When Na4LiCu5O6F2 in No. 11 is calculated with DFT-r2SCAN, the shear modulus is 36 GPa and the modulus of elasticity is 90 GPa. When Pt3In4Sn in No. 166 is calculated with r²SCAN+rVV10, the ρ is 11.63 g/cm³, the energy above the lowest-energy combination of other phases is 60 meV atom⁻¹, the cohesive energy is 4.55 eV atom⁻¹ and the D(EF) is 0.32 per eV per atom. We ran DFT-r2SCAN on Ti8Nb3SbO26 in No. 10 and found that its bulk elastic modulus is 178 GPa. When CuIn5Te8 in No. 111 is calculated with r²SCAN+rVV10, the calculated band-gap energy is 0.67 eV. Measurements on CuIn5Te8 (alloy, I-42m) find a band gap of 0.94 eV (UV-vis absorption). When the CaNi4B4(130) surface in No. 86 (NM calculation) is calculated with DFT-r2SCAN, the vacuum work function is 4.09 eV. We ran DFT-r2SCAN on Pb3Zr12O10 in No. 225 and found that its net magnetization is 0.00 μ_B/atom. When ZnBe2S3 in No. 9 is calculated with DFT-r2SCAN, the conduction-band density of states effective mass is 0.76 mₑ, the m*_DOS,h is 1.50 mₑ, the minimum CB to CB+1 separation ΔE_min around the CBM is 0.02 eV, the electron effective mass in the lightest direction is 0.38 mₑ, the electron effective mass in the heaviest direction is 0.78 mₑ and the energy separation between the CBM and the opposite-spin conduction band edge is 0.00 eV. We ran DFT-HSE06 on YGeTe3 in No. 162 and found that its calculated smallest valence-to-conduction band separation at the same k-point is 1.71 eV and its calculated SOC-corrected band gap is 1.09 eV.